Simulation summary

We ran revTPSS on WMo7N8 (P3m1) (-4.5% biaxial strain in the (0001) plane) and found that its D(E) averaged from about 0.4 eV below to about 0.4 eV above E_F is 0.500 states/eV per atom, its ΔE vs. the undeformed cell is 83.58 meV per atom and its average in-plane stress (tensile positive) is -31.03 GPa.
We ran non-SCC DFTB (tight binding) on SiO₂ (Pccn) (+0.8% biaxial strain in the (100) plane) and found that its ΔE vs. the undeformed cell is 1.066 meV per atom and its average in-plane stress (tensile positive) is 1.632 GPa.
We ran r²SCAN on NiAl (R-3m) (started as CuPt type) and found that its V/N is 12.2 Å³ per atom. When NiAl (Pm-3m) is measured, the volume is 11.96 Å³/atom (diffraction).
We ran GW (G0W0 from PBE) on Cs2Se (P63/mmc) and found that its computed bandgap is 3.19 eV.
When Sc₃InAl₂N₆ (Amm2) is calculated with PET-MAD-S 1.6 (machine-learned potential) (remark: without LO-TO splitting), the highest phonon wavenumber at q = 0 (without LO–TO splitting) is 811 cm-1.
We ran LDA on Sr2CoVO6 (P4/mmm) (at 8 GPa) (remark: doubtful) and found that its largest on-site spin moment is 1.316 μ_B.
We ran r²SCAN on BaYCr₂O₆ (P1̄) and found that its net magnetization is 0.50 μB per atom.
When monoclinic InVO₄ (C2/m) is calculated with TPSS (remark: doubtful: it includes the strain energy of another functional's geometry), the heat of formation is -1.99 eV atom⁻¹.
When cubic BaZrO3 (Pm-3m) (+2% biaxial strain in the (111) plane) is calculated with GGA-PBEsol, the ΔE vs. the undeformed cell is 10.91 meV per atom and the average in-plane stress (tensile positive) is 5.851 GPa.
We ran GGA-PBE on Cd₂SeSO₈ (Amm2) (-0.8% biaxial strain in the (001) plane) and found that its CBM effective mass is 0.40 m_e.
When YGaN2 (P-4m2) is calculated with GGA-PBEsol, the mass per unit volume is 5.367 g cm⁻³, the mean nearest-neighbour distance is 2.064 Å, the a is 3.457 Å, the c-axis lattice parameter is 4.832 Å and the avg. NN distance at the Y site (4 neighbors) is 2.212 Å.
We ran HSE06@PBE on HfGeO₄ (P4̄m2) and found that its computed bandgap is 2.37 eV.
We ran PET-OMat-S (machine-learned potential) on RbAgCuBr₄ (I4̄m2) and found that its Hill-averaged shear modulus G_H is 8.15 GPa, its Hill-averaged Young's modulus is 20.86 GPa, its elastic constant C11 is 55.03 GPa, its elastic constant C12 is 33.97 GPa, its elastic constant C13 is 3.69 GPa and its elastic constant C33 is 9.94 GPa.
When InVP₂I₂ (Pm) is calculated with PBE+D3(BJ), the heat of formation is -0.17 eV atom⁻¹.
We ran GGA-PBE on Sr₂MoWO₈ (I4̄) (on the lattice of Ba2MoWO8) and found that its mean nearest-neighbour distance is 1.962 Å and its avg. NN distance at the Sr site (8 neighbors) is 2.785 Å.
When TiMoC₂ (R3̄m) (+2.4% uniaxial strain along [0001]) is calculated with r²SCAN, the V/N is 10.3 Å³ per atom.
We ran GW (G0W0 from PBEsol) on ordered CdS₀.₂₅Se₀.₇₅ (P3m1) and found that its computed smallest valence-to-conduction band gap at the same k-point is 1.215 eV.
When InTe (Fm-3m) (at 6 GPa) is calculated with PBE+D3, the D(E) averaged from about 0.2 eV below to about 0.2 eV above E_F is 0.413 states/eV per atom.
We ran rev-vdW-DF2 on CdCl2-type CoCl₂ and found that its V/N is 19.9 Å³ per atom. In the lab, it shows a volume of 21.09 Å³/atom (diffraction).
When corundum (Al₂O₃) (at 5 GPa) is calculated with GGA-PBEsol, the volumetric strain is -1.941 %.
We ran GGA-PBE on ordered W₀.₂₅Mo₀.₇₅ (P2/m) (+4.5% uniaxial strain along [100], other dimensions held) and found that its D(E) averaged from about 0.2 eV below to about 0.2 eV above E_F is 0.596 states/eV per atom, its mean magnitude of the group velocity on the Fermi surface is 6.680 10⁵ m/s, its ΔE vs. the undeformed cell is 36.97 meV per atom and its uniaxial stress (tension positive) is 15.70 GPa.
We ran GGA-PBEsol on a 2D sheet of ordered ReSe₁.₅S₀.₅ (+0.75% biaxial strain in its plane) (remark: doubtful) and found that its conduction band minimum below the vacuum level is 4.00 eV.
When InAlPAs (Pm) (+1.5% uniaxial strain along [010]) is calculated with mBJ, the computed smallest valence-to-conduction band gap at the same k-point is 1.822 eV.
We ran PBE+U on ErGdIr₂Ge₄ (Immm) and found that its a is 4.273 Å, its cell parameter along the b axis is 8.945 Å and its c-axis lattice parameter is 16.19 Å.
When Na₂SbNbO₆ (R3̄) is calculated with GGA-PBEsol, the lowest zone-centre optic mode frequency (negative when imaginary) is 73.35 cm-1, the orientationally averaged electronic relative permittivity ε_r,∞ is 4.704, the mean long-wavelength refractive index is 2.169 and the birefringence n_∥ − n_⊥ relative to the optic axis is 0.009.
When Cd₂Mg₂S₃Te (Pmmm) is calculated with r2SCAN+D4, the D(E) averaged from about 0.2 eV below to about 0.2 eV above E_F is 0.056 states/eV per atom.
We ran Stillinger-Weber (force field) on Hg2Zn3SeTe4 (Imm2) (-1.5% biaxial strain in the (001) plane) and found that its ΔE vs. the undeformed cell is 2.368 meV per atom and its average in-plane stress (tensile positive) is -0.856 GPa.
We ran GGA-PBE on SiCO₄ (C2) (at 7.5 GPa) and found that its computed smallest valence-to-conduction band gap at the same k-point is 4.607 eV.
We ran PET-OMat-S (machine-learned potential) on NiCu₃ (Cmmm) (-2.4% biaxial strain in the (100) plane) and found that its ΔE vs. the undeformed cell is 11.31 meV per atom and its average in-plane stress (tensile positive) is -6.690 GPa.
When TaNbMoSi₆ (P222₁) (P2221 order with 0% unlike pairs) is calculated with GGA-PBE, the D(E) averaged from about 0.4 eV below to about 0.4 eV above E_F is 0.296 states/eV per atom and the energy relative to the ordered P2 structure is -5.768 meV per atom.
We ran LDA on monoclinic AgO and found that its a is 5.686 Å, its cell parameter along the b axis is 3.439 Å, its c-axis lattice parameter is 5.462 Å, its mass per unit volume is 8.089 g cm⁻³, its mean nearest-neighbour distance is 2.023 Å and its β (conventional cell) is 107.7 deg. Experiment gives it a density of 7.44 g/cm³ (298 K).
We ran rVV10 on AuF₂ (Pbca) and found that its mass per unit volume is 8.239 g cm⁻³, its mean nearest-neighbour distance is 2.128 Å, its a is 5.251 Å, its cell parameter along the b axis is 6.004 Å, its c-axis lattice parameter is 6.008 Å and its avg. NN distance at the Au site (4 neighbors) is 2.129 Å.